HfNAt (Pmmn) | rev-vdW-DF2 | harmonic mean of the directional hole effective masses: 0.271 m_e
ThNAt (P4/nmm), 2D sheet, 1 layer | r2SCAN+rVV10 | harmonic mean of the directional hole effective masses: 0.421 m_e
ScGeBiTe4 (R3m) | optB88-vdW | harmonic mean of the directional hole effective masses: 0.202 m_e
Hf5SSe9 (Cm) | rev-vdW-DF2 | harmonic mean of the directional hole effective masses: 0.297 m_e
La2GeI2 (P-3m1), 2D sheet, 2 layers | r2SCAN+rVV10 (remark: doubtful) | harmonic mean of the directional hole effective masses: 0.411 m_e
P2S3 (Pmn21) | rVV10 | harmonic mean of the directional hole effective masses: 1.485 m_e
WMoS2Se2 (P2/m) | r2SCAN+D3(BJ) | harmonic mean of the directional hole effective masses: 0.839 m_e
Ga2Se3 (C2/m), 2D sheet, 2 layers | DFT-LDA | harmonic mean of the directional hole effective masses: 0.353 m_e
HfZrSi4C6 (Cm) | DFT (PBEsol) | harmonic mean of the directional hole effective masses: 0.866 m_e | Voigt–Reuss–Hill shear modulus: 62.17 GPa | Young's modulus (Voigt–Reuss–Hill average): 168.1 GPa | highest phonon frequency at q = 0 for the cell used in the calculation: 790.0 cm^-1 | mixing enthalpy with respect to Imm2 ZrSi2C3 and Imm2 HfSi2C3: 0.195 meV per atom | Poisson's ratio (Voigt–Reuss–Hill average): 0.352
Ca4O3F2 (C2/m) | DFT-LDA (remark: doubtful) | harmonic mean of the directional hole effective masses: 1.510 m_e
Mg2Hg4MnZnTe8 (I-42m) | DFT (PBEsol) (remark: doubtful: the gap is so narrow that the bands may be inverted) | harmonic mean of the directional hole effective masses: 0.067 m_e
BiGaO3 (Cm) | HLE17 | harmonic mean of the directional hole effective masses: 1.352 m_e
Ca4Pb6As6O24BrCl (P-3) | MS0 | harmonic mean of the directional hole effective masses: 1.351 m_e
Cs2Tl3I5 (C2/m) | r2SCAN meta-GGA (remark: doubtful) | harmonic mean of the directional hole effective masses: 0.921 m_e
AsPN2F4 (Cm) | PBEsol+D3(BJ) (remark: doubtful) | harmonic mean of the directional hole effective masses: 3.016 m_e
CdZn4SeTe4 (R3m) | DFT-LDA | harmonic mean of the directional hole effective masses: 0.179 m_e
ZrSe2Br2 (P-1) | SCAN+rVV10 | harmonic mean of the directional hole effective masses: 1.683 m_e
In2Al5GaSb2As6 (Fmm2) | r2SCAN meta-GGA | harmonic mean of the directional hole effective masses: 0.193 m_e | mixing enthalpy with respect to Pmm2 InAl3SbAs3 and Pmm2 InGa3SbAs3: -2.816 meV per atom
InGa3TeSe3 (Cm), 2D sheet, 1 layer | rVV10 | harmonic mean of the directional hole effective masses: 0.231 m_e
NiCl2 (P63mc) | r2SCAN+rVV10+SOC | harmonic mean of the directional hole effective masses: 1.176 m_e | largest single-site spin moment (m_max): 1.566 μ_B | maximum absolute local orbital moment: 0.078 μ_B [expt.: NiCl2 (R-3m): ordered moment = 2.11 μB (for Ni)]
AlPSe3 (R3), 2D sheet, 2 layers | r2SCAN+D3(BJ) | harmonic mean of the directional hole effective masses: 0.377 m_e
H2MgHgO2F2 (Pm) | DFT (PBEsol) | harmonic mean of the directional hole effective masses: 2.112 m_e | Voigt–Reuss–Hill shear modulus: 17.54 GPa | Young's modulus (Voigt–Reuss–Hill average): 48.96 GPa | highest phonon frequency at q = 0 for the cell used in the calculation: 3318 cm^-1 | Poisson's ratio (Voigt–Reuss–Hill average): 0.395 | polycrystalline P-wave velocity: 4.146 km/s
SrPbSe2 (R-3m) | r2SCAN meta-GGA | harmonic mean of the directional hole effective masses: 0.367 m_e
SrAuP (P213) | rev-vdW-DF2 | harmonic mean of the directional hole effective masses: 0.640 m_e